First-principles data

Task: estimate the HSE06+D3 result for carbon tetrafluoride phase II (under 1.5 GPa).
Answer: volume 11.7 Å³/atom
Measurements on CF4 (C2/c) at ambient pressure find a volume of 13.28 Å³/atom (diffraction).

Task: estimate the r2SCAN+D3(BJ) result for C4H12CuN2O4 (space group P21/c) (at 0.5 GPa).
Answer: volume 7.9 Å³/atom
As measured, C4H12CuN2O4 (P21/c) at ambient pressure has a volume of 8.71 Å³/atom (295 K, diffraction).

Task: estimate the DFT (LDA) result for LiAgCrO4 (space group I-4, tetragonal) (under uniaxial strain of +2.4% in the [001] direction).
Answer: volume 13.6 Å³/atom

Task: estimate the DFT-PBEsol result for In6GaBi (space group P4/mmm) (+1.5% biaxial strain in the (100) plane).
Answer: volume 25.8 Å³/atom

Task: estimate the DFT-HSE06 result for MAX-phase chromium aluminum carbide.
Answer: volume 10.7 Å³/atom

Q: What does rev-vdW-DF2 give for Ga7AlSe5S3 (space group P3m1, trigonal) (biaxial ε∥ = +2.25%, (0001) plane)?
A: The volume is 24.5 Å³/atom.

Task: estimate the r2SCANh result for Mg3Zn3Se4Te2 (space group P3m1).
Answer: volume 26.4 Å³/atom

Q: What does DFT-PBEsol give for Ba5AuZn4 (space group P4/mmm, tetragonal) (under uniaxial strain of +0.75% in the [100] direction)?
A: The volume is 31.4 Å³/atom.